DFT results

Calculations on Mg2CdZnTe4 (space group Pmm2) with HSE06 yield a theoretical E_gap of 2.37 eV.

Calculations on Sc3Os3Ge2Si (space group P-62m) with PBEsol yield a theoretical E_gap of 0.00 eV.

Calculations on Cs2PbCl3I (space group I4mm) with HISS+SOC yield a theoretical E_gap of 2.63 eV.

With PBEsol, we obtain for CaIn3 (space group Pm-3m) a theoretical E_gap of 0.00 eV.

Calculations on Ir2Zn3 (space group P-3m1) with HSE06 yield a theoretical E_gap of 0.00 eV.

Calculations on InCuHgSiS4 (space group I-4) (on the lattice of AgCuHgSiS4) with r2SCAN yield a theoretical E_gap of 0.00 eV.

With optB86b-vdW, we obtain for RhZnCu4 (space group F-43m) a theoretical E_gap of 0.00 eV.

Calculations on RhCuAl2 (space group Fm-3m) with r2SCAN yield a theoretical E_gap of 0.00 eV.

Calculations on Sc3AlO (space group Pmmm) with rev-vdW-DF2 yield a theoretical E_gap of 0.00 eV.

With DD-r²SCANH, we obtain for Li2AgAuTiS4 (space group I222) a theoretical E_gap of 2.51 eV.

Calculations on M-YTaO4 (space group C2/c) with DSH yield a theoretical E_gap of 6.86 eV. In experiments on it, the band gap is 5.0 eV (transmittance).

With DD-RSH-CAM, we obtain for Be2HgZnS4 (space group Cm) a theoretical E_gap of 3.31 eV.

With HSE06, we obtain for AgSbSe3 (space group Cmcm) a theoretical E_gap of 0.00 eV.

With HSE06, we obtain for K2BeGeTe4 (space group I-4) (under biaxial strain of +1% in the (001) plane) a theoretical E_gap of 1.53 eV.

Calculations on RbNa2H3 (space group Immm) (cell parameters taken from CsNa2H3) with RS-DDH+SOC yield a theoretical E_gap of 5.21 eV.

Calculations on MoP2 (space group Cmc21) (+2.25% shear strain between [001] and [010]) with LDA yield a theoretical E_gap of 0.00 eV. Experimentally, unstrained MoP2 (orthorhombic Cmc21) has a band gap of 0 eV (metallic, no gap).